formula & symmetry & system & functional & result & experiment \\
\hline
orthorhombic CoB & Cmcm, no. 63 & - & rev-vdW-DF2 & density of states at the Fermi level 0.346 states/eV per atom; mean Fermi velocity 3.186 10⁵ m/s & - \\
tetragonal BaSrNb2O6 & P4/mmm, no. 123 & -1.5% biaxial strain in the (001) plane & PBEsol & density of states at the Fermi level 0.257 states/eV per atom; mean in-plane stress, positive in tension -6.196 GPa & - \\
monoclinic HfTiGe2 & P2_1/m, no. 11 & - & PBEsol+D3(BJ) & density of states at the Fermi level 0.182 states/eV per atom & - \\
HfZrSe4 & R-3m & - & PBE & density of states at the Fermi level 0.316 states/eV per atom & - \\
rhombohedral RuRh & R-3m, no. 166 & - & r2SCAN & density of states at the Fermi level 0.993 states/eV per atom; mean Fermi velocity 6.528 10⁵ m/s & - \\
cubic SrEuTi2O6 & Fm-3m, no. 225 & at 6 GPa & PBEsol & density of states at the Fermi level 0.413 states/eV per atom; spin polarisation near the Fermi level 64.39 %; largest spin moment on one atom 6.462 μB & - \\
NiAs-type CuSn & P6_3/mmc, no. 194 & - & optB88-vdW & density of states at the Fermi level 0.324 states/eV per atom; mean Fermi velocity 11.47 10⁵ m/s & - \\
trigonal Ta2NbC3 & P-3m1, no. 164 & at 3 GPa & PBE & density of states at the Fermi level 0.284 states/eV per atom & - \\
hexagonal MoN & P-6m2, no. 187 & on the lattice of TaN & PBEsol & density of states at the Fermi level 0.584 states/eV per atom; mean Fermi velocity 5.963 10⁵ m/s & - \\
rhombohedral NbSSe & R3m, no. 160 & on the lattice of MoSSe & PBE+D3(BJ) & density of states at the Fermi level 0.916 states/eV per atom; mean Fermi velocity 2.494 10⁵ m/s & - \\
cubic PO2 & Fm-3m, no. 225 & - & SCAN & density of states at the Fermi level 0.351 states/eV per atom; mean Fermi velocity 5.213 10⁵ m/s & - \\
FeBN2 & P-6m2 & - & rVV10 & density of states at the Fermi level 0.411 states/eV per atom; mean Fermi velocity 3.273 10⁵ m/s & - \\
rock-salt ZrN & Fm-3m, no. 225 & - & PW91+SOC & density of states at the Fermi level 0.342 states/eV per atom; mean Fermi velocity 9.990 10⁵ m/s & - \\
orthorhombic Cu3CoNi2P3 & Amm2, no. 38 & -1% biaxial strain in the (010) plane & vdW-DF-C09 & density of states at the Fermi level 0.504 states/eV per atom; energy relative to the unstrained cell 1.585 meV/atom; mean in-plane stress, positive in tension -2.135 GPa & - \\
B1 YSe & - & - & LDA & density of states at the Fermi level 0.488 states/eV per atom; mean Fermi velocity 8.578 10⁵ m/s & - \\
MnCo & P4/mmm & -3% biaxial strain in the (110) plane, other dimensions held & PBE & density of states at the Fermi level 0.991 states/eV per atom; mean Fermi velocity 3.865 10⁵ m/s; spin polarisation near the Fermi level 34.18 %; largest spin moment on one atom 0.801 μB & - \\
cubic HgTe & Fm-3m, no. 225 & on the lattice of PbTe & MS2 & density of states at the Fermi level 0.791 states/eV per atom; mean Fermi velocity 5.893 10⁵ m/s & - \\
trigonal VSeTe & P-3m1, no. 164 & - & optB88-vdW & density of states at the Fermi level 0.189 states/eV per atom; spin polarisation near the Fermi level -61.86 %; largest spin moment on one atom 0.946 μB & - \\
fcc Pt & - & +1.2% biaxial strain in the (111) plane & LDA & density of states at the Fermi level 1.821 states/eV per atom; mean Fermi velocity 4.338 10⁵ m/s; energy relative to the unstrained cell 4.485 meV/atom; mean in-plane stress, positive in tension 4.042 GPa & - \\
AuIn2 & P-3m1 & - & LDA & density of states at the Fermi level 0.339 states/eV per atom & - \\
orthorhombic FeB & Cmcm, no. 63 & - & PBEsol & density of states at the Fermi level 0.794 states/eV per atom; mean Fermi velocity 2.848 10⁵ m/s; spin polarisation near the Fermi level -42.05 %; largest spin moment on one atom 1.381 μB & FeB (Pnma): ordered moment = 1.1 μB (for Fe, 4 K, magnetisation) \\
hexagonal Ag2O & P-3m1 & - & revPBE+D3(BJ) & density of states at the Fermi level 0.687 states/eV per atom; mean Fermi velocity 3.606 10⁵ m/s; shear modulus (Hill average) 29.25 GPa; Young's modulus (Hill average) 80.90 GPa; elastic constant C11 141.2 GPa; elastic constant C12 74.85 GPa & - \\
orthorhombic PNbSe4 & Cmmm, no. 65 & - & AM05 & density of states at the Fermi level 0.385 states/eV per atom & - \\
rutile-type RuO2 & - & - & LAK & density of states at the Fermi level 0.450 states/eV per atom & - \\